DFT results

BaSnO3 in Pnma, orthorhombic
functional: DFT (r2SCAN)
V/N: 18.3 Å³ per atom
observed: BaSnO3 (Pm-3m): volume = 13.87 Å³/atom (diffraction)